[GFN1-xTB (tight binding)] Ga4P2AsSb (P3m1), +2% uniaxial strain along [1-100]: volume = 24.6 Å3/atom
[SevenNet-l3i5+D3(BJ) (machine-learned potential)] CaBi2S4 (R-3m, rhombohedral): volume = 24.4 Å3/atom
[DFT (r2SCAN)] RbInBr3 (Imm2, orthorhombic): volume = 41.5 Å3/atom
[DFT (r2SCAN)] Hf2NbSb (P4/mmm): volume = 20.6 Å3/atom
[spline MEAM (force field)] W (Pm-3n), -1.5% biaxial strain in the (001) plane: volume = 15.6 Å3/atom [experiment: unstrained W (Pm-3n): volume = 16.42 Å³/atom (diffraction)]
[DFT (r2SCAN)] Cu2Al2SeTe3 (C2, monoclinic): volume = 25.9 Å3/atom
[PET-OMAD-S (machine-learned potential)] Hg3WN4 (I-42m): volume = 15.6 Å3/atom
[DFT (r2SCAN)] Ga2AlP2As (I-4m2), -0.75% biaxial strain in the (001) plane: volume = 20.9 Å3/atom
[OFR2] Nb2WMo (Fm-3m): volume = 16.5 Å3/atom
[DFT (r2SCAN)] BaScMg (Imma, orthorhombic): volume = 35.2 Å3/atom
[DFT (PBEsol)] In2GaP2Sb (I-4m2, tetragonal): volume = 26.2 Å3/atom
[hybrid DFT (HSE06)] La2Fe2AlSiC (Cm, monoclinic): volume = 18.1 Å3/atom